First-principles data

| Crystal | Symmetry | System | experimental value | Theory | Remark | Result |
|---|---|---|---|---|---|---|
| Pt5Cu | P-62m | - | - | vdW-DF2 | - | near-Fermi-level density of states (DOS, window half-width ≈ 0.2 eV) 1.612 states/eV per atom |
| KAuH3 | I4/mmm | - | - | MS1 | - | mh* (harmonic average over directions) 0.323 mₑ |
| La2GeBr2 | R-3m | in the La2SnBr2 lattice | - | rVV10 | - | mh* (harmonic average over directions) 0.799 mₑ |
| Ti3AuIn2 | P4/mmm | - | - | PBEsol+DMFT | - | max. long-lived d moment (PM state) 0.443 Bohr magnetons; maximum instantaneous local moment of a d shell 1.718 Bohr magnetons; quasiparticle mass enhancement 1.462 |
| Xe | P63/mmc | - | Xe (solid): band gap = 9.3 eV (solid, at zero pressure) | r2SCAN+rVV10 | - | theoretical bandgap 6.82 eV |
| In5Al2As3Sb4 | R3m | - | - | PET-OMAD-S (machine-learned potential) | without LO-TO splitting | highest-frequency Γ mode without LO–TO splitting 343 1/cm |
| YSCl | Pmmn | - | - | MGGAC | doubtful: the result may have an error that comes from the set-up or the analysis | mh* (harmonic average over directions) 0.678 mₑ |
| CoSn4 | Ccce | in the AuSn4 lattice | - | PBEsol | - | avg. NN distance rNN 2.752 angstrom; ⟨d⟩ from the Co site to its 8 NNs 2.763 angstrom |
| Pb3CdSe4 | I4/mmm | at 4 GPa | - | HSE06 | - | theoretical minimum direct band gap 0.405 eV |
| MgY2Ni4Si3 | P-4m2 | +1.5% (110) biaxial strain | - | revTPSS | - | near-Fermi-level density of states (DOS, window half-width ≈ 0.2 eV) 0.680 states/eV per atom |
| HgGaSbTe | R3m | - | - | r2SCAN | - | single-crystal elastic constant C44 20.51 GPa; Poisson's ratio (Voigt–Reuss–Hill average) 0.288; polycrystalline longitudinal sound velocity 3.333 km/s; vt (polycrystal) 1.818 km/s; Debye temperature from elastic wave velocities 190.2 K |
| beta-InSe | - | uniaxial [0001] strain of +2% | unstrained InSe (P63/mmc): band gap = 1.28 eV | optPBE-vdW | - | theoretical minimum direct band gap 0.358 eV |
| Ga4As3Bi | P-43m | - | - | Hartree-Fock | doubtful: it includes the strain energy of another functional's geometry | relative energy E_rel (reference: Amm2 ordering) -9.673 meV atom⁻¹ |
| MgHfN2 | P3m1 | - | - | PBEsol | - | bulk modulus K 184 GPa |
| V3Ni | Pm-3n | uniaxial [111] strain of -1% | - | PBEsol | - | near-Fermi-level density of states (DOS, window half-width ≈ 0.2 eV) 1.468 states/eV per atom; ΔE vs. the undeformed cell 0.886 meV atom⁻¹; axial stress under uniaxial loading (tensile positive) -2.228 GPa |
| CaBiSe2Br | C2/m | +0.75% biaxial strain in the (001) plane | - | r2SCAN | - | largest Se–ligand distance in the first coordination shell 3.187 angstrom; out-of-plane strain normal to (001) -0.410 % |
| NbMo5 | P-3m1 | - | - | RPA@r2SCAN | - | E_form -0.08 eV atom⁻¹ |
| CaY3Al8 | R3m | - | - | PBEsol | - | volume 20.0 Å^3/atom |
| Nb4AlC2 | R-3m | - | - | HSEsol | - | theoretical bandgap 0.00 eV |
| RbKCdO2 | I4mm | under biaxial strain of +3% in the (001) plane, other dimensions fixed | - | r2SCANh | - | onset energy of strong light absorption (abs. coeff. 10/μm) 3.898 eV; 589 nm reflectivity 8.776 %; index of refraction n for 589 nm light 1.842; Im(ñ) at 589 nm 0.000; index of refraction n for 193 nm light 1.140; Im(ñ) at 193 nm 1.149 |
| Ti6CdSn | Pmm2 | - | - | MS2 | - | theoretical bandgap 0.00 eV |
| Cd5ZnSe4Te2 | P3m1 | - | - | Stillinger-Weber (force field) | - | single-crystal elastic constant C44 21.80 GPa; Poisson's ratio (Voigt–Reuss–Hill average) 0.290; polycrystalline longitudinal sound velocity 3.775 km/s; vt (polycrystal) 2.052 km/s; Debye temperature from elastic wave velocities 222.7 K |
| CrPt6Bi | P4/mmm | - | - | MACE-MPA-0 (machine-learned potential) | without LO-TO splitting | highest-frequency Γ mode without LO–TO splitting 195 1/cm |
| GaScIn2N4 | I-4m2 | - | - | RPA@r2SCAN | - | E_form -0.43 eV atom⁻¹ |
| Hg2ZnSb2 | P3m1 | +0.5% biaxial strain in the (0001) plane | - | PET-OMAD-S (machine-learned potential) | - | ΔE vs. the undeformed cell 0.239 meV atom⁻¹; average in-plane normal stress (+ tensile, − compressive) 0.302 GPa |
| Ga4Al3SbAs6 | R3m | [11-20]–[0001] shear strain: +1.5% | - | r2SCAN | - | theoretical bandgap 0.24 eV |
| PdCo2RhO6 | R3 | R3-type order, 50% pairs of dissimilar atoms | - | PBEsol | - | net magnetization 0.09 μB per atom |
| Ti2V2Cu3 | P3m1 | - | - | r2SCAN | - | theoretical bandgap 0.00 eV |
| MgCu2SiS2TeSe | P1 | - | - | r2SCAN | - | volume 21.5 Å^3/atom |
| Bi2Se | P-3m1 | [11-20]–[1-100] shear strain: +1.5% | - | rev-vdW-DF2 | doubtful: the k-mesh, or the interpolation on it, may be too coarse | ΔE vs. the undeformed cell 0.595 meV atom⁻¹; shear stress τ 0.383 GPa |
| C5H13N3O3 | P-1 | +2% (001) biaxial strain | unstrained C5H13N3O3 (P-1): volume = 9.02 Å³/atom (120 K, diffraction) | r2SCAN+D3(BJ) | - | volume 8.9 Å^3/atom |
| Ti2Mo2SSe7 | P3m1 | - | - | SOGGA | - | near-Fermi-level density of states (DOS, window half-width ≈ 0.4 eV) 0.299 states/eV per atom |